We ran r²SCAN on Zn₆ScZrY₄ [C2/m, No. 12] and found that its mean atomic volume is 21.2 Å^3/atom.

When Sn₃CuBa [I4mm, No. 107] (+1% biaxial strain in the (100) plane, other dimensions held) is calculated with DFT-LDA, the D(E) averaged from about 0.2 eV below to about 0.2 eV above EF is 0.297 states/eV per atom.

When CsAg2Bi [Pmmn] (on the lattice of CsNa2Bi) is calculated with HLE17, the D(E) averaged from about 0.4 eV below to about 0.4 eV above EF is 0.148 states/eV per atom.

When TiZrHfBa₃O₉ [P3m1, No. 156] (+1% biaxial strain in the (0001) plane) is calculated with GGA-PBEsol, the strain energy is 2.825 meV per atom and the average in-plane stress (σxx + σyy)/2 (tensile > 0) is 3.247 GPa.

We ran HISS on In₃ZnBa [I4̄m2, No. 119] and found that its mean atomic volume is 27.8 Å^3/atom.

We ran HSE on Ga₂Si₂O₇ [C2/m, No. 12] and found that its mean atomic volume is 10.4 Å^3/atom.

When BiSe₂ (bismuth diselenide) [Ibam, No. 72] is calculated with PET-OMat-S (machine-learned potential) (remark: doubtful), the frequency of the lowest Γ-point optical mode (negative values denote imaginary frequencies) is -28.28 cm^-1.

When InCuZnMgS₄ [I4̄, No. 82] (+2.25% shear strain between [001] and [110]) is calculated with MACE-MPA-0 (machine-learned potential), the strain energy is 1.233 meV per atom and the shear stress τ is 0.804 GPa.

We ran OFR2 on AuHfSc₂ [P4/mmm, No. 123] and found that its calculated energy gap is 0.00 eV.

We ran HSE on Al₂Ga₂Mg [I4/mmm, No. 139] and found that its calculated energy gap is 0.00 eV.

When GaAs0.25Sb0.75 (alloy, F-43m) is measured, the thermal conductivity is 0.058 W/(cm K) (ceramic, 300 K, total, hot pressed). We ran r²SCAN on Ga4Sb3As [P3m1] (remark: metallic, and in good metals electrons carry most of the heat; the lattice part leaves out scattering by electrons, so may be too high) and found that its frequency of the lowest Γ-point optical mode (negative values denote imaginary frequencies) is 39.56 cm^-1, its average lattice thermal conductivity at 300 K is 20.03 W m-1 K-1, its basal-plane (⊥ c) lattice thermal conductivity at T = 300 K is 21.65 W m-1 K-1, its c-axis phonon thermal conductivity κph at T = 300 K is 16.78 W m-1 K-1 and its mean κ_lat of the monoisotopic crystal at T = 300 K is 20.43 W m-1 K-1.

When Al₅CoY [P4/mmm, No. 123] is calculated with GGA-PBEsol, the frequency of the lowest Γ-point optical mode (negative values denote imaginary frequencies) is 160.8 cm^-1, the phonon contribution to the basal-plane electrical resistivity at 300 K is 7.654 uOhm cm, the phonon-induced electrical resistivity in the c direction at 300 K is 21.99 uOhm cm, the dimensionless electron–phonon coupling λel-ph is 0.187 and the electronic mean free path at T = 300 K is 17.86 nm.

We ran GGA-PBEsol on Sc2Co3Ir3B4 [Cmmm] and found that its D(E) averaged from about 0.4 eV below to about 0.4 eV above EF is 0.510 states/eV per atom, its arithmetic mean of the Voigt and Reuss shear moduli is 127.5 GPa, its Hill-averaged Young's modulus is 328.1 GPa, its highest Gamma-point phonon wavenumber of the calculated cell is 813.4 cm^-1, its ν (Hill average) is 0.287 and its longitudinal sound speed in the polycrystalline material is 6.310 km s⁻¹.

When Ag₂RhBa [R3̄m, No. 166] is calculated with GGA-PBEsol, the E_f is 0.01 eV atom⁻¹.

We ran GGA-PBEsol on Al₃Ti₄ [I4/mmm, No. 139] and found that its c33 is 144.0 GPa, its c44 is 46.38 GPa, its ν (Hill average) is 0.339, its longitudinal sound speed in the polycrystalline material is 6.459 km s⁻¹, its speed of sound (shear waves, polycrystal) is 3.189 km s⁻¹ and its Debye temperature derived from elastic moduli is 421.6 K.

We ran GGA-PBEsol on Y6Co4NiPd [I4/mmm] and found that its E_f is -0.27 eV atom⁻¹.

We ran GGA-PBEsol on Rb3LuBr6 [R-3] and found that its arithmetic mean of the Voigt and Reuss shear moduli is 4.10 GPa, its Hill-averaged Young's modulus is 11.05 GPa, its c11 is 22.59 GPa, its c12 is 12.46 GPa, its c13 is 7.94 GPa and its c33 is 13.96 GPa.

We ran HSE on CuCo₃Ca₂ [R3̄m, No. 166] and found that its E_f is -0.04 eV atom⁻¹.

We ran r2SCAN+D3(BJ) on AgK₂SbO₄ [I4̄, No. 82] (remark: doubtful) and found that its average high-frequency dielectric constant is 3.351 and its mean long-wavelength refractive index is 1.831.

When CdSrBaSb₂ [Cmc2₁, No. 36] is calculated with GGA-PBEsol, the mean atomic volume is 34.1 Å^3/atom.

When Al₆Si₅ [R3̄c, No. 167] is calculated with MACE-MPA-0 (machine-learned potential), the bulk elastic modulus is 74 GPa.

In experiments on SnS (Pnma), the volume is 24.19 Å³/atom (diffraction). When herzenbergite (tin(II) sulfide) is calculated with vdW-DF-cx (remark: doubtful: it relaxed to a cell whose proportions differ from the given one's by over 8%), the mean atomic volume is 23.5 Å^3/atom.

We ran HSE on CdZn2S2Se [C222] (+0.5% biaxial strain in the (001) plane) and found that its calculated energy gap is 1.80 eV.

When Ti2FeCoAl8 [I4/mmm] is calculated with GGA-PBEsol, the speed of sound (shear waves, polycrystal) is 3.795 km s⁻¹ and the Debye temperature derived from elastic moduli is 521.1 K.